According to DFT (r2SCAN), Al1 B1 C1 (#187) has a cell parameter a of 2.724 Å, a crystal density of 2.891 g/cm3 and a mean NN distance of 1.956 Å. At the DFT (PBE) level, Cd3Sn2Se2Te3 (I4mm) (at 2 GPa) shows a cell parameter a of 4.263 Å, a unit-cell edge length c of 30.04 Å, a crystal density of 6.785 g/cm3, a mean NN distance of 2.913 Å and a mean bond length between the Cd site and its 6 nearest neighbours of 3.004 Å. At the PBE+D3(BJ) level, Mo1 S4 Ti1 (#164) shows a cell parameter a of 3.218 Å, a unit-cell edge length c of 23.73 Å, a crystal density of 4.245 g/cm3, a mean NN distance of 2.409 Å, a smallest first-neighbour distance of sulfur of 2.402 Å and a longest S bond length in the first coordination shell of 2.414 Å. According to DFT (LDA), In2 S1 Te1 (#40) (at 2 GPa) has a cell parameter a of 6.637 Å, a lattice constant b of 11.04 Å, a unit-cell edge length c of 10.97 Å, a crystal density of 6.435 g/cm3, a mean NN distance of 2.733 Å and a smallest first-neighbour distance of indium of 2.478 Å. At the DFT (PBEsol) level, Lu1 Nb1 O8 Si2 (#119) (-3% biaxial strain in the (001) plane) shows a cell parameter a of 6.394 Å, a unit-cell edge length c of 6.046 Å, a crystal density of 6.073 g/cm3, a mean NN distance of 1.693 Å, a smallest first-neighbour distance of lutetium of 2.083 Å and a longest Lu bond length in the first coordination shell of 2.334 Å. According to DFT (PBE), Fe4 Ge2 Lu1 (#58) has a cell parameter a of 6.587 Å, a lattice constant b of 7.550 Å and a unit-cell edge length c of 4.072 Å. In experiments on it, a = 7.105 Å (polycrystal, 1.5 K, neutron powder diffraction, on the paper's own axes). At the DFT (PBEsol) level, Fe1 Mo2 (#164) (P-3m1 order with 50% unlike pairs) shows a cell parameter a of 4.349 Å, a unit-cell edge length c of 2.577 Å, a crystal density of 9.748 g/cm3 and a mean NN distance of 2.577 Å. According to DFT (PBEsol), Mo1 O12 W3 (#99) (+1% biaxial strain in the (001) plane) has a cell parameter a of 5.374 Å, a unit-cell edge length c of 7.814 Å, a crystal density of 6.178 g/cm3, a mean NN distance of 1.837 Å, a smallest first-neighbour distance of tungsten of 1.759 Å and a longest W bond length in the first coordination shell of 1.917 Å. According to DFT (PBE), Mn1 S2 (#58) (+3% biaxial strain in the (001) plane) has a cell parameter a of 4.821 Å, a lattice constant b of 5.730 Å, a unit-cell edge length c of 3.227 Å, a crystal density of 4.436 g/cm3, a mean NN distance of 2.296 Å and a smallest first-neighbour distance of sulfur of 2.296 Å. Experimentally, unstrained Mn1 S2 (hauerite (pyrite type), Pa-3) has a density of 3.463 g/cm³ (natural mineral, specific gravity). According to DFT (PBE), Ge1 O4 Si1 (#113) has a cell parameter a of 4.354 Å, a unit-cell edge length c of 5.611 Å, a crystal density of 5.141 g/cm3 and a mean NN distance of 1.804 Å. At the DFT (PBEsol) level, Mg1 O4 Zn3 (#156) (+2.4% biaxial strain in the (0001) plane) shows a cell parameter a of 3.329 Å, a unit-cell edge length c of 20.16 Å, a crystal density of 4.883 g/cm3, a mean NN distance of 1.991 Å, a smallest first-neighbour distance of oxygen of 1.984 Å and a longest O bond length in the first coordination shell of 2.005 Å. At the DFT (PBEsol) level, N2 Sc1 Y1 (#12) shows a cell parameter a of 10.95 Å, a lattice constant b of 3.305 Å, a unit-cell edge length c of 5.740 Å, a crystal density of 5.257 g/cm3, a mean NN distance of 2.285 Å and a β (conventional cell) of 100.1 degrees.